DFT results

Mo3(P2O7)2 [P-1] / r²SCAN+U / calculated smallest direct gap 3.56 eV / calculated band gap in the presence of spin-orbit coupling 3.22 eV
CuI4Y [C2/m, monoclinic] / r²SCAN+D4 / calculated smallest direct gap 1.82 eV
AlO6ScY2 [Cmc21, orthorhombic] / HSE06 hybrid DFT / calculated smallest direct gap 6.21 eV
AsGa4P3 [P-43m, cubic] / r²SCANh / calculated smallest direct gap 2.03 eV / calculated band gap in the presence of spin-orbit coupling 1.98 eV / density 4.47 g/cm3 / energy above the convex hull of competing phases 7 meV atom⁻¹; vs experiment: GaP0.75As0.25 (alloy, F-43m): band gap = 2.12 eV (300 K, indirect, single-crystal epitaxial film, optical measurement)
O6SrTa2 [Pbcn, orthorhombic] / HSE06 hybrid DFT / calculated smallest direct gap 6.01 eV; vs experiment: O6SrTa2 (orthorhombic, Pnma): band gap = 4.4 eV
In2S2Se [I41md, tetragonal] / HSE06 hybrid DFT / calculated smallest direct gap 2.70 eV / calculated band gap in the presence of spin-orbit coupling 2.64 eV
GaCrO3 [R3c] / HSE06 hybrid DFT / calculated smallest direct gap 4.44 eV / density 5.83 g/cm3 / energy above the convex hull of competing phases 30 meV atom⁻¹
monoclinic LaO4Ta / HSE06 hybrid DFT / calculated smallest direct gap 5.18 eV / calculated band gap in the presence of spin-orbit coupling 5.02 eV
MgAl2O4 spinel [Fd-3m] / HSE06 hybrid DFT / calculated smallest direct gap 7.22 eV / density 3.59 g/cm3 / energy above the convex hull of competing phases -47 meV atom⁻¹; vs experiment: density = 3.6 g/cm³
ReSSe [F-43m, cubic] / HSE06 hybrid DFT / calculated smallest direct gap 1.67 eV; vs experiment: ReSSe (alloy, P-1): optical gap = 1.39 eV (exciton peak in optical absorption)
Ca4Fe14O25 [R32, rhombohedral] / r²SCANh / calculated smallest direct gap 2.38 eV / density 4.56 g/cm3 / energy above the convex hull of competing phases 14 meV atom⁻¹
HfN4Zr2 [Cmcm, orthorhombic] / HSE06 hybrid DFT / calculated smallest direct gap 0.99 eV / calculated band gap in the presence of spin-orbit coupling 0.75 eV / density 8.21 g/cm3 / energy above the convex hull of competing phases 55 meV atom⁻¹
F10TlY3 [Fm-3m, cubic] / HSE06 hybrid DFT / calculated smallest direct gap 7.29 eV
AsCaLaTe [R3m, rhombohedral] / HSE06 hybrid DFT / calculated smallest direct gap 1.94 eV / calculated band gap in the presence of spin-orbit coupling 1.06 eV
BaSc2Se4 [Pnma, orthorhombic] / HSEsol / calculated smallest direct gap 1.62 eV / calculated band gap in the presence of spin-orbit coupling 1.51 eV / density 5.14 g/cm3 / energy above the convex hull of competing phases -44 meV atom⁻¹
BN [R3m, rhombohedral] / HSE06 hybrid DFT / calculated smallest direct gap 9.24 eV / density 3.54 g/cm3 / energy above the convex hull of competing phases 52 meV atom⁻¹; vs experiment: BN (hexagonal layered, P63/mmc): smallest direct gap = 6.36 eV (film, 300 K, photocurrent excitation spectroscopy); BN (phase not stated): density = 2.25 g/cm³ (300 K)